How well do first-principles methods describe HfMn6Sn6 (P6/mmm)?

Lattice constant c: expt.: 8.977 Å (300 K, neutron powder diffraction) | calculated: PBEsol 8.814 Å; PBE 8.95 Å
Lattice constant a: expt.: 5.449 Å (300 K, neutron powder diffraction) | calculated: PBEsol 5.315 Å; PBE 5.394 Å